Calculated properties

compound, symmetry, case, functional, remark, result, experiment
La2MnAlO6, P4/mmm, -, DFT-PBE, -, largest single-site spin moment (m_max) 2.844 μB, -
Si2CGe, R3m, -, revPBE, -, total DOS at the Fermi energy 0.215 states/eV per atom; average electron speed at the Fermi level 7.196 10⁵ m/s, -
2H-metallic silver, -, "+1.5% biaxial strain in the (0001) plane, other dimensions held", PET-OMat-S (machine-learned potential), without LO-TO splitting, ω_max(Γ) 151 cm-1, -
Li2ClI, P4mm, -, MACE-MPA-0+D3(BJ) (machine-learned potential), -, mean atomic volume 22.7 Å^3/atom, -
SnSi11, P-4m2, +3% biaxial strain in the (001) plane, GFN1-xTB (tight binding), without LO-TO splitting, ω_max(Γ) 434 cm-1, -
Fe3Co5, Amm2, -, DFT-PBEsol, -, computed E_gap 0.00 eV, -
perovskite-type GdRh3B, -, -, DFT-r2SCAN, -, mean atomic volume 14.8 Å^3/atom, volume 14.64 Å³/atom (diffraction)
W2MoReS8, P3m1, +1.5% shear strain between [1-100] and [0001], rVV10, -, mean density of states in a window of roughly ±0.4 eV centred on EF 0.314 states/eV per atom; ΔE vs. the undeformed cell 0.200 meV/atom; shear stress τ 0.226 GPa, -
HfSnS4, P-3m1, "+1.6% uniaxial strain along [11-20], other dimensions held", PET-OMAD-S+D3(BJ) (machine-learned potential), -, ΔE vs. the undeformed cell 2.236 meV/atom; axial stress under uniaxial loading (tensile positive) 2.124 GPa, -
Ga3PAs2, Cm, "+2.4% uniaxial strain along [001], other dimensions held", HSE06@PBE, -, computed direct band gap 1.044 eV, -
WReS2Te2, P-6m2, -, TPSS, doubtful: it includes the strain energy of another functional's geometry, enthalpy of formation -0.22 eV atom⁻¹, -
TaNb3N4, Pmm2, -1% biaxial strain in the (001) plane, DFT-PBEsol, -, "mean density of states in a window of roughly ±0.2 eV centred on EF 0.194 states/eV per atom; ΔE vs. the undeformed cell 4.744 meV/atom; average in-plane normal stress (+ tensile, − compressive) -7.332 GPa", -
SiGe3, P-4m2, +3.6% biaxial strain in the (001) plane, GFN1-xTB (tight binding), without LO-TO splitting, ω_max(Γ) 294 cm-1, -
Re3B, Cmcm, "+2% uniaxial strain along [100], other dimensions held", DFT-PBE, -, mean distance to the closest neighbouring atom 2.250 Å; minimum first-shell coordination distance d_min of B 2.235 Å; longest B bond length in the first coordination shell 2.265 Å, -
W3MoS8, Imm2, -, DFT (LDA), doubtful: it includes the strain energy of another functional's geometry, enthalpy of formation -1.03 eV atom⁻¹, -
HfZrN2, P-3m1, -, DFT (LDA), -, mean density of states in a window of roughly ±0.2 eV centred on EF 0.275 states/eV per atom, -
ScAl2N3, P3m1, +2% biaxial strain in the (0001) plane, revTPSS, -, mean atomic volume 12.2 Å^3/atom, -
B3N2P, Cm, -, MACE-MPA-0+D3(BJ) (machine-learned potential), doubtful: it relaxed to a cell whose proportions differ from the given one's by over 8%, mean atomic volume 7.5 Å^3/atom, -
Ag6InSi, P4/mmm, -, DFT-PBEsol, -, enthalpy of formation 0.03 eV atom⁻¹, -
BaMnIrAs2, I-4m2, -, vdW-DF-C09, -, total magnetic moment per atom 0.49 μ_B/atom, -
tantalum trialuminide (TaAl3), I4/mmm, -, optB86b-vdW, -, enthalpy of formation -0.23 eV atom⁻¹, -
Mo2Ta2Se3Te5, -, "sheet, on the lattice of Mo2V2Se3Te5", DFT-PBE, -, mean density of states in a window of roughly ±0.2 eV centred on EF 0.437 states/eV per atom, -
ScPb2PS6, Fm-3m, -, DFT-PBE, doubtful: it includes the strain energy of another functional's geometry, enthalpy of formation -0.39 eV atom⁻¹, -
Ta4CrC5, R-3m, -, PET-OMat-S (machine-learned potential), -, C44 202.8 GPa; ν (Hill average) 0.242; polycrystalline longitudinal sound velocity 6.283 km/s; polycrystalline shear wave velocity 3.666 km/s; ΘD (elastic) 548.3 K, -